Formula	Symmetry	System	experiment	Method	Result
CuSbCl4	P2/m	-	-	DFT-LDA	Hill shear modulus 10.88 GPa; aggregate Young's modulus Y (VRH) 29.93 GPa; νH 0.375; polycrystalline P-wave velocity 3.668 km/s; polycrystalline shear wave velocity 1.638 km/s
L12 Pd3Fe	Pm-3m	-	saturation moment per atom 1.147 μB (experimental moment per unit cell)	revPBE	net magnetic moment μ 1.07 Bohr magnetons per atom
NbPtTe4	P2/m	pressure: 1.5 GPa	-	PBE+D3(BJ)	volume 25.0 A^3/atom
Ge4SnSe5	I4/mmm	-	-	PET-OMat-S (machine-learned potential)	lowest optical-branch frequency at the BZ center (negative for an imaginary mode) -105.3 cm-1
In2MnZrTe4	I-42m	-	-	PET-OMat-S (machine-learned potential)	volume 32.7 A^3/atom
Mo7RuN8	P-3m1	(0001) plane strained biaxially by -1.5%, remaining dimensions unchanged	-	r2SCAN meta-GGA	DOS within ~0.4 eV of EF 0.438 states/eV per atom
Ge5Si7	P3m1	-0.5% biaxial strain in the (10-10) plane	-	DFT (PBE)	calculated Eg^dir 0.296 eV
NdRu3Si2	P6/mmm	-	-	DFT (PBE)	volume 16.8 A^3/atom